First-principles data

Ag2VPO6 (C2/m), -1% biaxial strain in the (010) plane / hybrid DFT (HSE06) / calculated energy gap: 3.18 eV
KLi<sub>2</sub>SbS<sub>4</sub> (I-42m, tetragonal), +3% shear strain between [110] and [001] / hybrid DFT (HSE06) / calculated energy gap: 3.29 eV
NaAcTe<sub>2</sub> (R-3m, rhombohedral) / r²SCAN+D3(BJ) / calculated energy gap: 1.97 eV
ordered Sn<sub>0.5</sub>Si<sub>0.5</sub>O<sub>2</sub> (Pmn2<sub>1</sub>, orthorhombic), on the lattice of SnGeO4 / hybrid DFT (HSE06) / calculated energy gap: 3.03 eV
Na<sub>2</sub>LiSb (F-43m, cubic) / GW (G0W0@HSE06) / calculated energy gap: 1.69 eV
AcF<sub>2</sub>I (P-3m1, trigonal) / HISS / calculated energy gap: 5.82 eV
ZnCd<sub>3</sub>Te<sub>3</sub>S (Cm, monoclinic) / r²SCAN+D3(BJ)-ATM / calculated energy gap: 1.19 eV
Nb3Au (Pm-3n), +3% biaxial strain in the (111) plane / OFR2 / calculated energy gap: 0.00 eV [measured: unstrained Nb3Au (Pm-3n): band gap = 0 eV (a metal, no gap)]
Ag2AuTlTiS4 (P-42m) / evGW@r²SCAN / calculated energy gap: 2.59 eV
Ta2W3Ti2 (R-3m), on the lattice of Ta2W3Mo2 / DFT (r2SCAN) / calculated energy gap: 0.00 eV
Rb<sub>4</sub>Na<sub>2</sub>AsP (P-6m2, hexagonal) / r²SCAN+D3(BJ) / calculated energy gap: 0.57 eV
Sc<sub>2</sub>MoAl<sub>5</sub> (I4mm, tetragonal), on the lattice of Sc2MoGa5 / DFT (r2SCAN) / calculated energy gap: 0.00 eV
K3RbSeTe (R3m) / DFT (r2SCAN) / calculated energy gap: 2.42 eV
K<sub>2</sub>SbO<sub>3</sub>F (I4mm, tetragonal) / DSH / calculated energy gap: 5.08 eV
Au<sub>3</sub>Cu (Pm-3m, cubic), -1.5% uniaxial strain along [111] / hybrid DFT (HSE06) / calculated energy gap: 0.00 eV [measured: unstrained Au3Cu (ordered L1_2, Pm-3m): band gap = 0 eV (metallic, no gap)]
Sr2Sb2O7 (Imma), -0.8% biaxial strain in the (001) plane / PBEsol+D3(BJ) / calculated energy gap: 1.49 eV [measured: unstrained Sr2Sb2O7 (weberite, Imma): band gap = 4.0 eV]